DFT results

orthorhombic Ba4KOSb3 (Fmmm, #69), yttrium-for-barium substitution (YBa), 1/16 substitution | PBE | lattice constant a 12.70 Å | b 12.56 Å | lattice constant c 16.42 Å | avg. dopant–NN distance 2.087 Å | atomic volume change ΔΩ/Ω_0 -1.952 %
monoclinic ordered Ta1.5Nb1.5CN2 (Cm, #8) | AM05 | mean density of states in a window of roughly ±0.4 eV centred on E_F 0.335 states/eV per atom
molybdomenite (O3PbSe), sheet, 2-layer | HSE06@PBE | electron affinity (EA) 2.34 eV
rhombohedral GeIPYb (R3m, #160), sheet, thickness 1 layer | rev-vdW-DF2 | average nearest-neighbor distance 2.763 Å | z_max − z_min of the atomic positions 4.994 Å | lattice constant a 3.926 Å
orthorhombic ordered Si0.125Ge0.875 (Cmm2, #35), phosphorus-for-germanium substitution (PGe) (site 4 of 4), -1% biaxial strain in the (110) plane, 1/28 doping | PBEsol | computed energy gap between occupied and unoccupied states 0.000 eV
monoclinic HfS4V (C2/m, #12), sheet, 2-layer | PBE+D3(BJ) | work function φ 5.84 eV
tetragonal CrHfN3Zr(110) surface (I4mm, #107), thickness t = 4.5 Å | PBE | mean density of states in a window of roughly ±0.2 eV centred on E_F 0.405 states/eV per atom | spin polarization near the Fermi level -9.98 % | highest spin magnetic moment among all atomic sites 2.410 μB
rhombohedral ordered Na0.5Li0.5Ta0.5Nb0.5O3 (R3, #146) | r2SCAN | direction-averaged hole mass m_h (harmonic mean) 2.342 m_e | mixing energy relative to NaLiTa2O6 and NaLiNb2O6 in the R3 structure 2.344 meV atom⁻¹
6R-CaSi2(11-20) surface (R-3m, #166), thickness t = 7.7 Å | r2SCAN+rVV10 (remark: doubtful: it includes the strain energy of another functional's geometry) | surface energy 1.12 J m⁻²
trigonal AlCMoTi (P-3m1, #164) | PET-MAD-S 1.6 (machine-learned potential) | E_f -0.51 eV per atom
tetragonal As2LaO8Sc (I-4m2, #119) | MACE-MPA-0 (machine-learned potential) | isotropic shear modulus μ (Hill approximation) 38.58 GPa | Young's modulus E in the Hill approximation 103.7 GPa | highest phonon frequency at q = 0 for the cell used in the calculation 860.8 cm-1 | mixing energy relative to LaAsO4 and ScAsO4 in the I41/amd structure 62.18 meV atom⁻¹ | polycrystalline Poisson's ratio ν (Hill average) 0.344 | longitudinal sound velocity v_l (polycrystalline) 5.934 km s⁻¹
zincblende TeZn, phosphorus-for-tellurium substitution (PTe), 1/16 substitution | PBEsol | ΔE_sub 0.92 eV
tetragonal BNi2(101) surface (I4/mcm, #140), thickness t = 6.5 Å | PBE | work function φ 4.85 eV
NaAlGe (P4/nmm), (100) surface, 6.3 Å film | MS2 (remark: doubtful: it includes the strain energy of another functional's geometry) | surface energy 0.71 J m⁻²
orthorhombic Rh3Te2(100) surface (Cmcm, #63), thickness t = 5.5 Å | PBEsol | work function φ 4.87 eV
zincblende CdO(110) surface, thickness t = 9.0 Å | PBEsol | electron affinity (EA) 5.22 eV
rhombohedral ordered AlP0.5As0.5(11-20) surface (R3m, #160), thickness t = 6.0 Å | SCAN (remark: doubtful: it includes the strain energy of another functional's geometry) | surface energy 1.01 J m⁻²
beta1-NiZn (P4/mmm), (110) surface, 7.5 Å film | PBEsol (remark: doubtful) | mean density of states in a window of roughly ±0.2 eV centred on E_F 0.459 states/eV per atom
orthorhombic ordered Hf0.5Ti0.5S2 (P21212, #18) | LDA (remark: doubtful: it includes the strain energy of another functional's geometry) | E_f -1.46 eV per atom
rhombohedral ordered W0.5Mo0.5B2 (R3m, #160), carbon-for-boron substitution (CB) (site 3 of 4), 6.25% C doping | MS2 | mean density of states in a window of roughly ±0.4 eV centred on E_F 0.289 states/eV per atom
orthorhombic ordered InP0.5As0.5 (Pmn21, #31), selenium-for-arsenic substitution (SeAs), 1/8 substitution | r2SCAN | computed widest gap in the density of states around E_F 0.524 eV | computed energy gap between occupied and unoccupied states 0.000 eV
hexagonal Cl3Gd(0001) surface (P63/m, #176), thickness t = 8.1 Å | HSE06 | net magnetization 1.75 μB per atom
ordered Mo0.5W0.5S2, sheet | HSE06 (remark: doubtful: it includes the strain energy of another functional's geometry) | mixing enthalpy ΔH_mix with respect to MoS2 and WS2 in the same 2D structure -2.203 meV atom⁻¹
B4 MgO, nitrogen-for-oxygen substitution (NO), 4.17% N doping | PBE | total spin magnetic moment of the cell 1 μB | highest spin magnetic moment among all atomic sites 0.577 μB
tetragonal CGe3 (P-4m2, #115), boron-for-carbon substitution (BC), 1/8 substitution | GFN1-xTB (tight binding) | mean density of states in a window of roughly ±0.4 eV centred on E_F 0.103 states/eV per atom
hexagonal FeNi4Y (P-6m2, #187) | PBEsol | net magnetization 0.64 μB per atom; vs measured: FeNi4Y (alloy, P6/mmm): saturation moment per atom 0.6667 μB (4 K, magnetometry up to 21 kOe)
hexagonal close-packed Ti, neutral lattice vacancy (VTi), 36-atom simulation cell, with respect to the elemental phases | PET-OMat-S (machine-learned potential) | formation energy E_f 2.08 eV; vs measured: Ti (P63/mmc): vacancy formation energy 1.27 eV
matlockite-type ClFSr(100) surface (P4/nmm, #129), thickness t = 8.3 Å | r2SCAN+D3(BJ)-ATM+SOC | computed band gap E_g 5.92 eV
PbCdSSe (R3m), (11-20) surface, 4.2 Å film | PBE | valence band maximum below the vacuum level 5.30 eV
NiZnInBi (P3m1), (11-20) surface, 8.6 Å film | AM05 | work function φ 4.01 eV
filled skutterudite Fe4LaP12, nickel-for-iron substitution (NiFe), 25% Ni doping | PBEsol (remark: doubtful) | mean density of states in a window of roughly ±0.4 eV centred on E_F 0.225 states/eV per atom
tetragonal CrN2Ti (P4/mmm, #123) | SevenNet-0 (machine-learned potential) (remark: without LO-TO splitting) | highest Γ-point phonon frequency 349 cm-1